Experiment gives Mg2Ge (Fm-3m) a Debye temperature of 488 K (calorimetric, specific heat).
Task: estimate the PBEsol result for antifluorite Mg2Ge (Fm-3m).
Answer: longitudinal sound speed in the polycrystalline material 5.944 km/s, shear sound speed (polycrystalline) 3.713 km/s and Debye temperature (elastic) 438.4 K

Q: What does PBEsol give for Mg2PbGeP2As2 (C2)?
A: The longitudinal sound speed in the polycrystalline material is 4.398 km/s, the shear sound speed (polycrystalline) is 2.286 km/s and the Debye temperature (elastic) is 259.4 K.

Task: estimate the PBEsol result for NaLiAg2Sr2S4 (Cm).
Answer: longitudinal sound speed in the polycrystalline material 4.673 km/s, shear sound speed (polycrystalline) 2.624 km/s and Debye temperature (elastic) 312.9 K

Q: What does PET-OMat-S (machine-learned potential) give for ZrMnCoGe (F-43m)?
A: The longitudinal sound speed in the polycrystalline material is 6.010 km/s, the shear sound speed (polycrystalline) is 3.236 km/s and the Debye temperature (elastic) is 449.3 K.

Q: What does PBEsol give for MgZn5Se6 (Cm)?
A: The longitudinal sound speed in the polycrystalline material is 4.357 km/s, the shear sound speed (polycrystalline) is 2.235 km/s and the Debye temperature (elastic) is 262.2 K.

Task: estimate the PBEsol result for Sr2SeS5 (P1).
Answer: longitudinal sound speed in the polycrystalline material 3.882 km/s, shear sound speed (polycrystalline) 1.923 km/s and Debye temperature (elastic) 221.7 K

Q: What does r2SCAN give for BaEuIr2Ge6 (Amm2)?
A: The longitudinal sound speed in the polycrystalline material is 4.214 km/s, the shear sound speed (polycrystalline) is 2.319 km/s and the Debye temperature (elastic) is 281.2 K.

Task: estimate the PBEsol result for Ca2Pd2Li (Immm).
Answer: longitudinal sound speed in the polycrystalline material 4.284 km/s, shear sound speed (polycrystalline) 2.271 km/s and Debye temperature (elastic) 274.6 K

Task: estimate the PET-MAD-S 1.6 (machine-learned potential) result for NaYOsH6 (F-43m).
Answer: longitudinal sound speed in the polycrystalline material 4.616 km/s, shear sound speed (polycrystalline) 2.684 km/s and Debye temperature (elastic) 415.2 K

Q: What does PBEsol give for Al4P3As (Amm2)?
A: The longitudinal sound speed in the polycrystalline material is 7.220 km/s, the shear sound speed (polycrystalline) is 4.026 km/s and the Debye temperature (elastic) is 483.6 K.

Task: estimate the PBEsol result for Ca2La4Pd5Pt (I4/mmm).
Answer: longitudinal sound speed in the polycrystalline material 3.451 km/s, shear sound speed (polycrystalline) 1.645 km/s and Debye temperature (elastic) 194.1 K

Task: estimate the MACE-MPA-0 (machine-learned potential) result for WMoPtAl (F-43m).
Answer: longitudinal sound speed in the polycrystalline material 4.918 km/s, shear sound speed (polycrystalline) 1.712 km/s and Debye temperature (elastic) 235.6 K

Task: estimate the PET-OMAD-S (machine-learned potential) result for Ga2AlInN2As2 (Pm).
Answer: longitudinal sound speed in the polycrystalline material 5.435 km/s, shear sound speed (polycrystalline) 2.978 km/s and Debye temperature (elastic) 383.8 K

Q: What does PBEsol give for Y4SeS3Te2 (C2)?
A: The longitudinal sound speed in the polycrystalline material is 4.210 km/s, the shear sound speed (polycrystalline) is 2.289 km/s and the Debye temperature (elastic) is 245.8 K.

In the lab, Mo (Im-3m) shows a longitudinal speed of sound of 6.25 km/s (polycrystal, 295 K), a transverse speed of sound of 3350 m/s (bcc) and a Debye temperature of 474 K (from the elastic constants, on a single crystal).
Task: estimate the PET-OMAD-S (machine-learned potential) result for Mo (Im-3m).
Answer: longitudinal sound speed in the polycrystalline material 6.060 km/s, shear sound speed (polycrystalline) 2.981 km/s and Debye temperature (elastic) 401.1 K

Q: What does r2SCAN give for Ga3PAsSb (Cm)?
A: The longitudinal sound speed in the polycrystalline material is 5.051 km/s, the shear sound speed (polycrystalline) is 2.982 km/s and the Debye temperature (elastic) is 342.3 K.